As measured, NiFe (P4/mmm) has a volume of 11.49 Å³/atom (diffraction). Calculations on NiFe [C2/m] with PET-OMat-S (machine-learned potential) yield a cell volume per atom of 11.3 A^3/atom.